Within r2SCAN, VO₂ [P4₂/mnm] (in the NbO₂ lattice) is found to have a magnetic moment of 0.33 μB/atom.
In₃GaN₃As [P3m1] (applied [0001]–[11-20] shear of +1.5%) was studied in PET-OMAD-S (machine-learned potential), where its lowest optical phonon at the zone centre (negative if imaginary) equals 42.23 cm⁻¹.
Within PBEsol, HfTi3O8 [Cm] (-2.4% biaxial strain in the (001) plane) is found to have a longest distance from Ti to its first shell of neighbours of 2.122 Å and a strain normal to the (001) plane of 2.065 %.
ordered Ta₀.₂Nb₀.₈N [Amm2] (ε_biax = -0.8% in the (001) plane) was studied in PBEsol, where its density of states within about 0.2 eV of the Fermi level equals 0.112 states/eV per atom, its energy relative to the unstrained cell equals 3.267 meV/atom and its mean in-plane stress, positive in tension equals -6.005 GPa.
Within PBEsol, ordered Mn₃Ga₀.₅Al₀.₅ [Cmmm] (biaxially strained by +2.4% in the (001) plane, cell otherwise fixed) is found to have a density of states within about 0.2 eV of the Fermi level of 0.886 states/eV per atom, a spin polarisation near the Fermi level of -52.32 %, a largest spin moment on one atom of 2.720 μB and a mean in-plane stress, positive in tension of 7.635 GPa.
Within PBE+D4, ordered In₀.₂₅Al₀.₇₅N [P3m1] (pressurized to 8 GPa) is found to have a hole mass (harmonic mean over directions) of 0.737 m_e.
Co4InTl [P-6m2] (at 4 GPa) was studied in LDA, where its magnetic moment equals 0.60 μB/atom.
Within PBE, Al₂PBr [R-3m] is found to have a density of states within about 0.2 eV of the Fermi level of 0.431 states/eV per atom.
LiCuBr₂ [P-4m2] (ε_biax = -1.5% in the (001) plane) was studied in PBE+D3 (remark: doubtful: it relaxed to a cell whose proportions differ from the given one's by over 8%), where its volume equals 22.0 Å³/atom.
Within PBEsol, MoAg [Cmmm] (+2% axial strain in the [001] direction) is found to have a volume of 15.8 Å³/atom.
A two-dimensional (2D) nanosheet of CdBr₂ (+0.75% equibiaxial in-plane strain) was studied in HSE06, where its ionization potential equals 8.10 eV.
Within BLYP, HfGeTi₂O₈ [P422] (remark: doubtful: it includes the strain energy of another functional's geometry) is found to have a formation energy of -2.65 eV/atom.
Within r2SCAN, CdZnSe2 [P63mc] is found to have a lowest optical phonon at the zone centre (negative if imaginary) of 31.11 cm⁻¹.
Within r2SCAN, ordered Hf₀.₂₅Zr₀.₇₅O₂ [Amm2] (ε_biax = +1% in the (010) plane) is found to have a calculated smallest direct gap of 4.739 eV.
Within LDA, ordered MoS₁.₅Se₀.₅ [Pmm2] (ε_biax = +2.4% in the (010) plane) is found to have a calculated smallest direct gap of 0.984 eV.
Within MACE-MPA-0 (machine-learned potential), Sc₂GaAl₃N₆ [Cm] (+1% axial strain in the [100] direction) is found to have an energy relative to the unstrained cell of 0.575 meV/atom and a uniaxial stress, positive in tension of 1.836 GPa.
Within PBEsol, Hf2TiSiO8 [I-4m2] is found to have a hole mass (harmonic mean over directions) of 5.117 m_e.
Within PBE+D3(BJ), Ca₅Ge₃H [I4/mcm] (applied [100]–[001] shear of +4.5%) is found to have an energy relative to the unstrained cell of 5.010 meV/atom and a shear stress of 1.572 GPa.
CuZr [Pm-3m] was studied in PBE+SOC, where its calculated band gap equals 0.00 eV.
NaFe₄Sb₁₂ skutterudite (ε_biax = +4.5% in the (001) plane) was studied in r2SCAN, where its magnetic moment equals 0.21 μB/atom.
Within PET-OMat-S (machine-learned potential), elpasolite Cs2NaBiF6 [Fm-3m] is found to have a bulk modulus of 30 GPa.
Zn₂SbAsO₇ [C2/m] was studied in HSE06, where its calculated band gap equals 3.10 eV.
TiW₂Ta₂ [Cm] (-3.6% uniaxial deformation along [001], cell otherwise fixed) was studied in EAM (force field), where its energy relative to the unstrained cell equals 27.27 meV/atom and its uniaxial stress, positive in tension equals -15.15 GPa.
Si₇C [P-43m] was studied in GFN1-xTB (tight binding), where its volume equals 18.9 Å³/atom.
Within PBE, CoPt₂Ni [Cmmm] is found to have a density of states within about 0.2 eV of the Fermi level of 1.292 states/eV per atom, a mean Fermi velocity of 2.955 10⁵ m/s, a spin polarisation near the Fermi level of -63.66 %, a largest spin moment on one atom of 1.928 μB, a Drude plasma energy (mean over directions) of 6.362 eV and a resistivity times mean free path, ρλ (mean over directions) of 5.994 10⁻¹⁶ Ω m².
Within LDA, Sc₂InAlO₆ [R3] (in the Sc₂GaAlO₆ lattice) is found to have a calculated band gap of 4.38 eV.
When unstrained TiN (Fm-3m) is measured, the volume is 9.49 Å³/atom (diffraction). Within PBEsol, rock-salt TiN [Fm-3m] (ε_biax = +1% in the (110) plane) is found to have a volume of 9.4 Å³/atom.
Within GFN1-xTB (tight binding), 4H-SiC (ε_biax = -0.5% in the (0001) plane) is found to have an energy relative to the unstrained cell of 0.873 meV/atom and a mean in-plane stress, positive in tension of -2.503 GPa.
Within PET-OMat-S (machine-learned potential), RhCuAl₂ [P4/mmm] is found to have a volume of 13.4 Å³/atom.
Within WC, L12 LuAl3 [Pm-3m] (remark: doubtful) is found to have a mean Fermi velocity of 7.235 10⁵ m/s.
A two-dimensional (2D) nanosheet of PdTa₂S₅Se (ε = +3% along the shortest lattice translation, zero transverse strain) was studied in PBEsol, where its mean distance to the nearest neighbour equals 2.409 Å, its height between the outermost atoms equals 3.558 Å, its shortest distance from Pd to its first shell of neighbours equals 2.316 Å and its longest distance from Pd to its first shell of neighbours equals 2.442 Å.
Within PBEsol, a two-dimensional (2D) nanosheet of SnBiSbTe₄ (ΔL/L0 = +3% along the in-plane direction orthogonal to a shortest lattice vector, other dimensions clamped) is found to have a calculated smallest direct gap of 0.824 eV.